{"formula": "Zr2TiNbN4", "sg": "P4mm", "case": "(110) surface, 11.1 Å film", "xc": "MACE-MPA-0 (machine-learned potential)", "surface energy [J m-2]": 1.23}
{"formula": "Sc4Zr", "sg": "I4/m", "case": "(110) surface, 5.1 Å film", "xc": "PBEsol", "surface energy [J m-2]": 1.42}
{"formula": "Hf-Ni-Zn compound HfNi₃Zn₂", "sg": "No. 164", "case": "(10-10) surface, d_slab = 10.8 Å", "xc": "r2SCAN", "density of states N(E) averaged over approximately EF ± 0.2 eV [states/eV per atom]": 0.577}
{"formula": "Ruddlesden-Popper Sr₃Fe₂O₆", "case": "(101) surface, d_slab = 7.5 Å", "xc": "HSEsol", "remark": "not the ground state", "net spin moment [μB per atom]": 0.91}
{"formula": "dinickel germanide (Ni₂Ge)", "sg": "No. 194", "case": "Mn on the Ni site (11-fold site), substituted fraction x = 1/24", "xc": "r2SCAN", "density of states N(E) averaged over approximately EF ± 0.4 eV [states/eV per atom]": 0.567, "spin polarisation near the Fermi level [%]": -1.27, "M_tot per cell [Bohr magnetons]": 1.875, "maximum spin magnetic moment on a single atom [Bohr magnetons]": 2.674}
{"formula": "Rb2CaSn2Se4", "sg": "C2/m", "case": "(010) surface, 4.2 Å film", "xc": "HSE12", "ionization potential [eV]": 5.08}
{"formula": "anatase titanium dioxide", "case": "H on the O site, 2.78% H substitution", "xc": "r2SCAN", "a [angstrom]": 3.787, "lattice parameter c [angstrom]": 9.537, "average distance from the dopant site to its 3 nearest neighbors [angstrom]": 2.042, "change in cell volume per atom [%]": -0.023}
{"formula": "TiSi2-type titanium digermanide", "case": "(110) surface, d_slab = 6.5 Å", "xc": "PET-MAD-S 1.6 (machine-learned potential)", "surface energy [J m-2]": 1.33}
{"formula": "Rh3CoNi3Al7", "sg": "P1", "case": "neutral Ni vacancy (next to 8 Al, 2 Co and 4 Rh), 28-atom cell, from the pure elements", "xc": "AM05", "remark": "doubtful: it includes the strain energy of another functional's geometry", "defect formation energy [eV]": 1.17}
{"formula": "manganese (Mn)", "sg": "No. 223", "case": "(110) surface, d_slab = 8.5 Å", "xc": "PBEsol", "remark": "doubtful", "work function Φ [eV]": 4.45, "experiment": "Mn (bcc): work function 4.1 eV"}
{"formula": "Al", "sg": "I4/mmm", "xc": "HSE06", "density of states N(E) averaged over approximately EF ± 0.4 eV [states/eV per atom]": 0.343}
{"formula": "In₃Al₂GaAs₃Sb₃", "sg": "No. 157", "xc": "HSE06", "conduction-band effective mass [m₀]": 0.06}
{"formula": "α-PbO2-type tin dioxide", "sg": "No. 60", "xc": "PBEsol", "calculated energy gap [eV]": 1.25, "experiment": "SnO2 (Pbcn): band gap 3.74 eV (film, optical transmission)"}
{"formula": "manganese nitride (Mn₈N)", "sg": "No. 225", "case": "(111) surface, d_slab = 8.2 Å", "xc": "PET-OMat-S (machine-learned potential)", "surface energy [J m-2]": 2.59}
{"formula": "B19 WIr", "sg": "Pmma", "case": "(110) surface, 10.5 Å film", "xc": "LDA", "remark": "doubtful: it includes the strain energy of another functional's geometry", "surface energy [J m-2]": 3.81}
{"formula": "W-Mo compound W₈Mo", "sg": "No. 139", "case": "neutral N in an interstitial position, 27-atom simulation cell, W-rich chemical potentials", "xc": "rev-vdW-DF2", "remark": "doubtful: it includes the strain energy of another functional's geometry", "defect formation energy [eV]": 1.01}
{"formula": "Y₄SiSbTe₂", "sg": "No. 10", "case": "neutral Te vacancy (site 1 of 2), 32 atoms per supercell", "xc": "HISS", "density of states N(E) averaged over approximately EF ± 0.4 eV [states/eV per atom]": 0.272}
{"formula": "scandium aluminate perovskite", "sg": "No. 62", "case": "Lu on the Sc site, 12.5% Lu substitution", "xc": "r2SCAN", "calculated largest energy gap near the Fermi level [eV]": 5.146, "calculated occupied-unoccupied gap [eV]": 5.146}
{"formula": "Sc-Ag-Zn compound ScAg₈Zn₄", "sg": "No. 12", "case": "neutral Ag vacancy (12-fold site), 26 atoms per supercell", "xc": "r2SCAN", "density of states N(E) averaged over approximately EF ± 0.4 eV [states/eV per atom]": 0.412}
{"formula": "titanium palladium silicide (TiPd₅Si)", "sg": "No. 123", "case": "neutral Ti antisite on the Pd site (12-fold site), 28 atoms per supercell", "xc": "HISS", "density of states N(E) averaged over approximately EF ± 0.4 eV [states/eV per atom]": 0.282}
{"formula": "barium palladium phosphide (BaPd₂P₄)", "sg": "No. 139", "case": "S on the P site, substituted fraction x = 1/16", "xc": "MN15-L", "density of states N(E) averaged over approximately EF ± 0.4 eV [states/eV per atom]": 0.235}
{"formula": "Ca-Mg-Zn compound CaMg₃Zn₈", "sg": "No. 8", "case": "Al on the Mg site (next to 3 Ca, 1 Mg and 12 Zn), substituted fraction x = 1/9", "xc": "HISS", "density of states N(E) averaged over approximately EF ± 0.4 eV [states/eV per atom]": 0.251}
{"formula": "Ni-Zn compound Ni₇Zn₃", "sg": "No. 12", "case": "(010) surface, d_slab = 5.4 Å", "xc": "HSE06", "calculated energy gap [eV]": 0.00}
{"formula": "potassium bromide (KBr₂)", "sg": "No. 12", "xc": "HSE06", "calculated energy gap [eV]": 3.41}